DFT results

SevenNet-0 (machine-learned potential) gives HfSnSi₂O₈ [C2] a wavenumber of the lowest-lying optical phonon at the Brillouin zone centre (negative if imaginary) of 24.31 cm^-1. r²SCAN+D3(BJ) gives ZnSn₂CuO₄ [P4mm] a cell volume per atom of 14 Å³/atom. As measured, Re3B (Cmcm) has a = 2.89, b = 9.313, c = 7.258 Å (diffraction, on the paper's own axes). As measured, unstrained Re3B (orthorhombic, Cmcm) has a density of 19.36 g/cm³ (theoretical density from lattice). DFT-PBEsol gives Re₃B [Cmcm] (-1% [100] uniaxial strain) a length of lattice vector a of 2.853 angstrom, a lattice parameter b of 9.368 angstrom, a c of 7.304 angstrom, a theoretical density of 19.37 g/cc, an average nearest-neighbor distance ⟨dNN⟩ of 2.218 angstrom and a minimum first-shell coordination distance d_min of B of 2.205 angstrom. SCAN gives GaB₅N₆ [P-62m] (-0.8% (11-20) biaxial strain) (remark: doubtful) a conduction-band effective mass of 0.70 m0. DFT-PBEsol gives Ca₂BaSb₂ [Cmc2₁] (using the BaCa₂As₂ cell parameters) a theoretical Eg of 0.2 eV. DFT (r2SCAN) predicts that CsCl-type LaAg has a D(E) averaged from about 0.2 eV below to about 0.2 eV above EF of 0.880 states/eV per atom and an average band velocity magnitude at EF of 5.213 10⁵ m/s. DFT (r2SCAN) gives Ge₂Si₃ [Imm2] (+0.5% [001] uniaxial strain) a first-shell Si bond distance (max.) of 2.402 angstrom and an avg. transverse strain εT of -0.123 %. DFT (r2SCAN) gives rock-salt HfN [Fm-3m] a D(E) averaged from about 0.2 eV below to about 0.2 eV above EF of 0.291 states/eV per atom and an average band velocity magnitude at EF of 11.24 10⁵ m/s. Experiment gives Ti (P63/mmc) a volume of 17.64 Å³/atom (diffraction). TPSS gives Ti [Fm-3m] a cell volume per atom of 17 Å³/atom. r²SCAN+rVV10 predicts that AlGa₅N₆ [R3] (-1.6% (0001) biaxial strain) has a directionally averaged hole effective mass (harmonic mean) of 0.545 m0, a total energy per atom referenced to zero strain of 8.695 meV atom⁻¹ and an average in-plane normal stress (+ tensile, − compressive) of -7.756 GPa. vdW-DF-cx predicts that YBr [P-3m1] has a D(E) averaged from about 0.2 eV below to about 0.2 eV above EF of 1.322 states/eV per atom and an average band velocity magnitude at EF of 2.089 10⁵ m/s. PET-MAD-S 1.6 (machine-learned potential) gives InGa2Al2Sb5 [R3m] (-2% biaxial strain in the (0001) plane) a total energy per atom referenced to zero strain of 8.094 meV atom⁻¹ and an average in-plane normal stress (+ tensile, − compressive) of -2.181 GPa. DFT-PBE predicts that MnP-type PdSi [Pnma] (+1.5% biaxial strain in the (001) plane, other dimensions held) has a D(E) averaged from about 0.2 eV below to about 0.2 eV above EF of 0.257 states/eV per atom, a total energy per atom referenced to zero strain of 6.603 meV atom⁻¹ and an average in-plane normal stress (+ tensile, − compressive) of 4.505 GPa. MACE-MPA-0 (machine-learned potential) predicts that Al₄PAs₃ [Pmm2] has a formation energy from the elements of -0.5 eV per atom. DFT-PBE gives SrPbAsI [Pmm2] (at 2 GPa) a cell volume per atom of 44 Å³/atom. DFT-PBE gives Ni₃PtFe₄ [C2/m] (+1% (001) biaxial strain) a cell volume per atom of 12 Å³/atom. HSE06@PBE predicts that Al₃Ga₃P₅As [P3m1] (+1% (0001) biaxial strain) has a theoretical direct band gap of 2.059 eV. DFT-PBEsol predicts that TaSb₂VO₁₀ [Amm2] (+2.25% (010) biaxial strain) has a length of lattice vector a of 7.092 angstrom, a lattice parameter b of 6.858 angstrom, a c of 9.524 angstrom, a theoretical density of 4.556 g/cc, an average nearest-neighbor distance ⟨dNN⟩ of 1.853 angstrom and a minimum first-shell coordination distance d_min of Sb of 1.900 angstrom. DFT-PBEsol gives zinc-blende BiGa [F-43m] a formation energy from the elements of 0.1 eV per atom. DFT (r2SCAN) gives PtNi₃ [Pm-3m] (using the Ni₃Fe cell parameters) a D(E) averaged from about 0.2 eV below to about 0.2 eV above EF of 1.178 states/eV per atom, a spin polarisation of the electronic states near the Fermi level of -73.81 % and a highest spin moment of any atom of 0.765 Bohr magnetons. AM05 predicts that NbP [I41md] has a formation energy from the elements of -1.1 eV per atom. DFT (LDA) predicts that a sheet of GaIn₃Se₃S (in-plane strain: +1.2%, biaxial) (remark: doubtful) has a directionally averaged hole effective mass (harmonic mean) of 5.411 m0. DFT-PBE predicts that NiIrFe₂ [P4/mmm] has a theoretical density of 11.94 g/cc, an average nearest-neighbor distance ⟨dNN⟩ of 2.525 angstrom, a length of lattice vector a of 3.017 angstrom, a c of 11.08 angstrom and an average distance from the Ir site to its 14 nearest neighbors of 2.770 angstrom. LAK predicts that ZrPtP2Cl2 [Pm] (remark: doubtful: the k-points may have missed a band edge, or a crossing of bands) has a conduction-band effective mass of 0.30 m0.